crystal & symmetry & case & measured & functional & remark & highest optical phonon frequency at Γ [cm⁻¹] \\
\hline
D022 NbAl3 & I4/mmm & +2% uniaxial strain along [110] & - & DFT (PBEsol) & without LO-TO splitting & 364 \\
cubic cadmium fluoride & - & - & highest zone-centre phonon 315 cm⁻¹ (300 K, Raman scattering) & PBEsol+D3 & without LO-TO splitting & 306 \\
MgCu2-type W2Zr & - & - & - & DFT (PBEsol) & without LO-TO splitting & 267 \\
hexagonal AlCNbW & P-6m2, no. 187 & - & - & r2SCAN meta-GGA & without LO-TO splitting & 651 \\
tetragonal diplatinum silicide & - & (001)-plane biaxial strain: +3%, cell clamped out of plane & - & r2SCAN meta-GGA & without LO-TO splitting & 283 \\
tetragonal BiSr2 & I4/mmm, no. 139 & - & - & PET-OMAD-S (machine-learned potential) & without LO-TO splitting & 139 \\
InBN2 & P-4m2 & - & - & DFT (PBEsol) & without LO-TO splitting & 881 \\
BeZnS2 & P63mc & - & - & PET-OMat-S (machine-learned potential) & without LO-TO splitting & 614 \\
rhombohedral AsBrCa2 & R-3m, no. 166 & at the lattice parameters of Ca2AsI & - & DFT (PBEsol) & without LO-TO splitting & 221 \\
tetragonal Co2Si2Y & I4/mmm, no. 139 & - & - & DFT (PBEsol) & without LO-TO splitting & 416 \\
tetragonal Ru3TaTi2 & P4/mmm, no. 123 & - & - & r2SCAN meta-GGA & without LO-TO splitting & 313 \\
AlB2-type magnesium diboride & - & - & - & DFT (PBEsol) & without LO-TO splitting & 694 \\
cubic sodium hexafluoroantimonate & Fm-3m, no. 225 & P = 2.5 GPa & - & DFT (PBEsol) & without LO-TO splitting & 679 \\
B2 PdCu & Pm-3m & +2% uniaxial strain along [110] & - & MACE-MPA-0 (machine-learned potential) & without LO-TO splitting & 202 \\
tetragonal AlN2Ti & P-4m2, no. 115 & - & - & MACE-MPA-0 (machine-learned potential) & without LO-TO splitting & 598 \\
Hf2TiCN2 & P-3m1 & - & - & DFT (PBEsol) & without LO-TO splitting & 643 \\